Benchmark for NiC4O4·4H2O (C2/c)

Volume. Experiment gives 9.29 Å³/atom (298 K, diffraction). Calculations give 8.92 Å³/atom with r2SCAN+U+rVV10.